First-principles data

r²SCANh run on lorándite TlAsS2 finished: volume = 27.2 Å³/atom; vs experiment: volume = 25.65 Å³/atom (diffraction)
optB88-vdW run on hexagonal MnPtGa (space group P63/mmc) finished: volume = 15.1 Å³/atom; vs experiment: volume = 15.08 Å³/atom (diffraction)
optB86b-vdW run on zinc-blende gallium monoarsenide finished: TO phonon at Γ = 257 cm⁻¹; vs experiment: zone-centre TO phonon = 271 cm⁻¹ (table mostly at 300 K)
PBE run on Na2In2SiS6 (space group Cc) finished: lattice constant a = 12.128 Å, lattice constant b = 8.020 Å, lattice constant c = 12.462 Å, cell angle β = 108.07 degrees
PBE0 run on zircon-type lutetium(III) phosphate finished: theoretical band gap = 8.74 eV; vs experiment: optical gap = 8.6 eV (host exciton creation energy)
r²SCAN+D3 run on Heusler Pd2TiSn finished: formation energy = -0.63 eV/atom
r²SCAN0 run on cubic BaSnO3 (space group Pm-3m), on the r2SCAN structure finished: theoretical least direct gap = 4.17 eV; vs experiment: smallest direct gap = 3.1 eV (cubic perovskite, single crystal, optical transmission)
r2SCAN run on Heusler Ni2MnIn finished: formation energy = -0.21 eV/atom; vs experiment: formation enthalpy = -98 kJ/mol, or -0.254 eV per atom (give or take 0.021, by direct reaction calorimetry)
r²SCANh run on LBO (LBO) finished: volume = 8.8 Å³/atom; vs experiment: volume = 8.98 Å³/atom (173 K, diffraction)
PBE0 run on Ca2MgSi2O7 (space group P-421m) finished: bulk modulus = 94 GPa; vs experiment: bulk modulus = 93.5 GPa (powder, synchrotron X-ray diffraction)
SCAN run on C14 zirconium dialuminide (space group P63/mmc) finished: volume = 17.6 Å³/atom
LDA run on Be4B (tetraberyllium boride) (space group P4/nmm) finished: lattice constant a = 3.302 Å, lattice constant c = 6.893 Å; vs experiment: a = 3.369, c = 7.05 Å (diffraction)
r²SCANh run on Rb2In2(Te4O10)(TeO3)2 (space group P-1), on the r2SCAN structure finished: theoretical least direct gap = 4.30 eV
vdW-DF3-opt2 run on CsInTe2 (space group C2/c) finished: lattice constant a = 12.366 Å, lattice constant b = 12.366 Å, lattice constant c = 18.171 Å, cell angle β = 99.72 degrees
r²SCAN+rVV10 run on Ba2In2Se5 (space group Pbca) finished: volume = 30.7 Å³/atom; vs experiment: volume = 30.57 Å³/atom (diffraction)
rev-vdW-DF2 run on Ba4Ru3O10 (space group Cmce) finished: volume = 14.7 Å³/atom
HSE06+D3 run on LaPO4 (space group P21/c) finished: elastic constant C33 = 199 GPa, elastic constant C44 = 50.3 GPa, elastic constant C66 = 49.5 GPa
B3LYP run on monoclinic strontium chromate(VI) finished: lattice constant a = 6.846 Å, lattice constant b = 7.482 Å, lattice constant c = 8.683 Å, cell angle β = 126.18 degrees; vs experiment: a = 7.065, b = 7.376, c = 6.741 Å (monazite-type, P21/n setting, powder XRD, on the paper's own axes)
BLYP run on NdGaO3 (neodymium gallium oxide) (space group Pnma) finished: volume = 12.4 Å³/atom; vs experiment: volume = 11.44 Å³/atom (diffraction)
HSE06 run on tetragonal thallium monosulfide (space group I4/mcm) finished: volume = 27.1 Å³/atom; vs experiment: volume = 25.76 Å³/atom (diffraction)
BEEF-vdW run on orthorhombic europic fluoride finished: theoretical band gap = 0.06 eV
PBE0 run on NaYbP2S6 (space group P-1) finished: formation energy = -0.94 eV/atom
r²SCAN+rVV10 run on hcp osmium finished: bulk modulus = 442 GPa; vs experiment: bulk modulus = 418 GPa (hcp)
B3LYP run on PtS (platinous sulfide) (space group P42/mmc) finished: theoretical band gap = 1.91 eV; vs experiment: optical gap = 1.4 eV (at an unstated temperature, by diffuse reflectance)